Q: What does GLLB-SC give for 2H-tungsten(IV) selenide in P63/mmc, no. 194 (at 6 GPa)?
A: The calculated smallest direct gap is 1.835 eV.
When WSe2 (2H, P63/mmc) at ambient pressure is measured, the smallest direct gap is 1.73 eV.

Q: What does DFT (PBE) give for a free-standing 2D crystal of germanium monoselenide (GeSe)?
A: The calculated smallest direct gap is 1.226 eV.

Task: estimate the DFT (PBE) result for InGaO3 in R-3, no. 148 (under uniaxial strain of +1.6% in the [0001] direction).
Answer: calculated smallest direct gap 1.902 eV
Experimentally, unstrained InGaO3 (β-Ga2O3 type, C2/m) has a band gap of 3.3 eV (approximate).

Task: estimate the HSE06@PBE result for Cs2Sn2Cl3Br3 in Pmm2.
Answer: calculated smallest direct gap 1.339 eV
Experimentally, CsSnCl1.5Br1.5 (alloy, Pm-3m) has a band gap of 2.26 eV (diffuse reflectance).

Q: What does rev-vdW-DF2 give for InSbSeTe2 in Cm?
A: The calculated smallest direct gap is 0.460 eV.

Q: What does SCAN give for YScInN3 in I4mm, no. 107 (biaxially strained by -2% in the (100) plane)?
A: The calculated smallest direct gap is 0.974 eV.

Q: What does DFT (PBE) give for brookite titania in Pbca, no. 61 (biaxially strained by -1.5% in the (001) plane)?
A: The calculated smallest direct gap is 2.341 eV.
Experimentally, unstrained TiO2 (brookite, Pbca) has a band gap of 3.0 eV.

Task: estimate the DFT (PBEsol) result for Rb2GeSe3 in C2/m (+3% biaxial strain in the (001) plane).
Answer: calculated smallest direct gap 1.589 eV

Q: What does GW (G0W0 from PBE) give for GaAl2As3 in I-4m2, no. 119 (under uniaxial strain of +2% in the [001] direction)?
A: The calculated smallest direct gap is 2.123 eV.

Task: estimate the HSE06 hybrid DFT result for WMoS3Te in P3m1, no. 156 (biaxially strained by -1.5% in the (0001) plane).
Answer: calculated smallest direct gap 1.394 eV

Task: estimate the GW (G0W0 from PBEsol) result for gallium(III) nitride (GaN) (under uniaxial strain of +1.2% in the [1-100] direction).
Answer: calculated smallest direct gap 3.000 eV
As measured, unstrained GaN (wurtzite, P63mc) has a band gap of 3.45 eV (298 K).

Q: What does HSE06@PBE give for Cs2ZrWCl6 in P-3m1?
A: The calculated smallest direct gap is 0.976 eV.